{"formula": "Ba6Ni3Sc2IrO18", "sg": "P3m1", "xc": "r²SCAN+U", "atomic volume [Å^3/atom]": 13.2}
{"formula": "ZnIn2As2Te", "sg": "Cc", "xc": "r2SCAN", "atomic volume [Å^3/atom]": 28.5}
{"formula": "Zr3Nb2Sn2Si", "sg": "Cmcm", "xc": "r2SCAN", "atomic volume [Å^3/atom]": 20.2}
{"formula": "Y2ScZrO5N", "sg": "P1", "xc": "r2SCAN", "atomic volume [Å^3/atom]": 13.2}
{"formula": "V3Mn4Ga", "sg": "Im-3m", "xc": "r2SCAN", "atomic volume [Å^3/atom]": 13.5}
{"formula": "CuCrZrS4", "sg": "P4122", "xc": "r2SCAN", "atomic volume [Å^3/atom]": 18.8}
{"formula": "CaSnCl6", "sg": "R-3", "xc": "r2SCAN", "atomic volume [Å^3/atom]": 26.6}
{"formula": "VWNi2", "sg": "P-1", "xc": "r2SCAN", "atomic volume [Å^3/atom]": 12.4}
{"formula": "VPO5", "sg": "P63/m", "xc": "r2SCAN", "atomic volume [Å^3/atom]": 13.2, "measured": "VPO5 (Pnma): volume = 11.87 Å³/atom (diffraction)"}
{"formula": "Hf25Zr6FeC32", "sg": "Pm-3m", "xc": "r2SCAN", "atomic volume [Å^3/atom]": 12.5}
{"formula": "MgNiH2", "sg": "P4/mmm", "xc": "r2SCAN", "atomic volume [Å^3/atom]": 8.4}
{"formula": "LuCoC", "sg": "P4/mmm", "xc": "r2SCAN", "atomic volume [Å^3/atom]": 14.3}
{"formula": "zinc titanium nitride (ZnTiN2)", "sg": "Pmc21", "xc": "r2SCAN", "atomic volume [Å^3/atom]": 11.9}
{"formula": "KMn4F12", "sg": "R-3", "xc": "r²SCAN+U", "atomic volume [Å^3/atom]": 14.6}
{"formula": "Ba2HgAs2", "sg": "Ibam", "xc": "r²SCAN+rVV10", "atomic volume [Å^3/atom]": 32.6}
{"formula": "monoclinic bismuth manganite", "sg": "C2/c", "xc": "HSE06", "atomic volume [Å^3/atom]": 12.3}
{"formula": "Y2Rh3Pt3B4", "sg": "P6/mmm", "xc": "r2SCAN", "atomic volume [Å^3/atom]": 13.6}
{"formula": "AuSe", "sg": "P42/mmc", "case": "no spin", "xc": "r²SCAN+rVV10", "atomic volume [Å^3/atom]": 24.5, "measured": "AuSe (C2/m): volume = 23.11 Å³/atom (diffraction)"}
{"formula": "CaPd5C3", "sg": "P-3", "xc": "r2SCAN", "atomic volume [Å^3/atom]": 13.7}
{"formula": "arsenic selenide (As2Se3)", "sg": "Pbcn", "xc": "r2SCAN", "atomic volume [Å^3/atom]": 32.6, "measured": "As2Se3 (P21/c): volume = 25.93 Å³/atom (diffraction)"}
{"formula": "Sr3Au2O4", "sg": "P-1", "xc": "r2SCAN", "atomic volume [Å^3/atom]": 19.8}
{"formula": "Hf8N5", "sg": "P-4m2", "xc": "r2SCAN", "atomic volume [Å^3/atom]": 14.2}
{"formula": "AcCuO3", "sg": "Pm-3m", "xc": "r²SCAN+U", "atomic volume [Å^3/atom]": 12.0}
{"formula": "Au2SbO3", "sg": "P21/c", "xc": "r²SCAN+rVV10", "atomic volume [Å^3/atom]": 13.6}